crystal, symmetry, case, functional, result, measured
RuCuP, F-43m, fixed RuPtP cell, DFT-r2SCAN, B0 140 GPa, -
MgCu2SiS4, I-42m, -, DFT (LDA), ΘD (elastic) 369.7 K, -
cubic perovskite barium bismuthate, -, -, DFT (LDA), average volume per atom 16.1 Å^3/atom, BaBiO3 (C2/m): volume 16.42 Å³/atom (diffraction)
LaAgIn4Ga2, P4/mmm, -, DFT-PBEsol, "near-Fermi-level density of states (DOS, window half-width ≈ 0.2 eV) 0.279 states/eV per atom", -
Sc2Pt9Ga, P4/mmm, -, DFT-PBEsol, B0 235 GPa, -
CrCdO2, R-3m, -, DFT-PBEsol, "near-Fermi-level density of states (DOS, window half-width ≈ 0.2 eV) 0.505 states/eV per atom; average Fermi velocity 2.679 10⁵ m/s; spin polarisation of the electronic states near the Fermi level 77.28 %; largest local spin magnetic moment μ_spin 2.453 μB", -
PdS6Br2, P-1, "+1% uniaxial strain along [001], other dimensions held", TASK, computed VBM–CBM gap 1.39 eV, -
ScSeCl, Pmmn, -, MS1, hole effective mass mh* harmonically averaged over directions 0.589 m_e; optical transition energy (median) 5.468 eV, -